Computed values

| crystal | space group | experimental value | theory | remark | result |
|---|---|---|---|---|---|
| monoclinic GeH2ISi4 | C2/m | - | r²SCAN+rVV10 | - | net moment 0.00 μB/atom |
| CuSc7Zr4N12 | R-3m | - | DFT-r2SCAN | - | net moment 0.00 μB/atom |
| calcite-type ytterbium orthoborate | - | - | DFT-r2SCAN | - | density 6.75 g/cm³; energy above competing phases 35 meV/atom; cohesive energy 6.46 eV/atom |
| tetragonal CoZn3 (001) surface | I4/mmm | - | r²SCAN+rVV10 | - | work function 4.14 eV |
| orthorhombic HfN3Y2 | Immm | - | DFT-r2SCAN | - | density 8.22 g/cm³; energy above competing phases 22 meV/atom; cohesive energy 6.79 eV/atom; states at Fermi level 0.18 per eV per atom |
| Rb2VSe3 | Cmcm | - | r²SCAN+rVV10 | the magnetic order is undecided | net moment 0.17 μB/atom |
| ZnInI3 | P42/nmc | - | r²SCAN+rVV10 | - | volume 36.2 Å³/atom |
| Cu2HgSiTe2S2 | C2 | - | the study of doping limits (r²SCAN, against HSE06's band edges) | - | n-type doping limit below the conduction-band bottom 0.65 eV; p-type doping limit above the valence-band top -0.27 eV; lower doping limit -0.27 eV |
| cubic LiY3Zn4 | Im-3m | - | DFT-r2SCAN | - | energy of formation -0.31 eV/atom |
| tetragonal ordered BeSe0.75S0.25 | I-42m | - | the study of doping limits (r²SCAN, against HSE06's band edges) | - | p-type doping limit above the valence-band top -0.56 eV; n-type doping limit below the conduction-band bottom 0.20 eV |
| monoclinic BaCu2GeS2Se2 | C2 | - | DFT-r2SCAN | - | electronic permittivity by r2SCAN 6.46 |
| orthorhombic GdS3Sc | Pnma | volume 21.24 Å³/atom (diffraction) | DFT-r2SCAN | - | volume 21.6 Å³/atom |
| hexagonal HgMoTe2 | P63/mmc | - | r²SCAN+rVV10 | - | density 8.51 g/cm³; cohesive energy 3.14 eV/atom |
| trigonal Ba3In2O9W | P-3m1 | - | DFT-r2SCAN | - | calculated least direct gap 2.88 eV |
| LiSr2IrO6 | I4/m | - | DFT-HSE06 | - | largest atomic moment 0.76 μB; magnetisation 0.00 T; lead of parallel spins over the best other order -17 meV per magnetic atom |
| PdPtCdBi | Cmcm | - | DFT-r2SCAN | - | density 13.32 g/cm³; energy above competing phases 53 meV/atom; cohesive energy 3.60 eV/atom; states at Fermi level 0.37 per eV per atom |
| orthorhombic CrO8ScTa2 (100) surface | Imm2 | - | DFT-r2SCAN | - | surface energy 1.11 J/m2 |
| trigonal Co4Mn9O26 | P3c1 | - | r²SCAN+U+rVV10 | - | calculated least direct gap 1.58 eV |
| orthorhombic AsNa6O6Sb | Fmm2 | - | DFT-r2SCAN | - | shear modulus 32 GPa; Young's modulus 78 GPa |
| monoclinic Ca3GeI2 | C2/m | - | r²SCAN+rVV10 | - | volume 32.7 Å³/atom |
| monoclinic InS3Sb2Se3 | P2/m | - | r²SCAN+rVV10 | - | energy of formation -0.31 eV/atom |
| BiCdO2Cl | P21/m | - | r²SCAN+D4 | - | net moment 0.00 μB/atom |
| tetragonal BiCdCu15Ge7S32Zn8 | P-4 | - | r²SCANh | - | volume 19.1 Å³/atom |
| tetragonal ordered Cd0.5Zn0.5BeTe2 | I-4 | - | DFT-HSE06 | - | calculated band gap 2.79 eV |
| rhombohedral Al2AsGa3O10 | R-3 | - | r²SCAN+rVV10 | - | electrons' distance to the next band at their edge 0.97 eV; holes' least distance to the next band, among the states near their edge 0.46 eV; hole mass in the lightest direction 4.07 mₑ; distance from the holes' edge to the other spin's 0.00 eV; holes' distance to the next band at their edge 0.87 eV |
| Zn2TeS | Cm | - | DFT-HSE06 | - | complexity factor of the holes in HSE06 2.1; hole mass in HSE06, in the lightest direction 0.17 mₑ; hole mass in HSE06, in the heaviest direction 4.09 mₑ; least vertical distance from the holes' band to the next, near its edge, in HSE06 0.34 eV; assured complexity factor of the holes in HSE06 2.1; assured density-of-states mass of the holes in HSE06 0.68 mₑ |
| La4IrCd6Sn6 | Im-3m | - | DFT-r2SCAN | - | bulk modulus 68 GPa |
| KGe30MoTe8Se24 | Cm | - | r²SCAN+rVV10 | - | volume 24.6 Å³/atom |
| CdPd7BrF15 | P1 | - | r²SCAN0 | - | density 6.38 g/cm³ |
| monoclinic ClO12Sb4Tl2Y | Cm | - | r²SCAN+rVV10 | - | shear modulus 81 GPa; Young's modulus 204 GPa |
| orthorhombic CuKRbSe4V | F222 | - | DFT-HSE06 | - | calculated band gap 1.92 eV |
| monoclinic Ag4O5Te | C2/c | - | r²SCAN+rVV10 | - | volume 13.4 Å³/atom |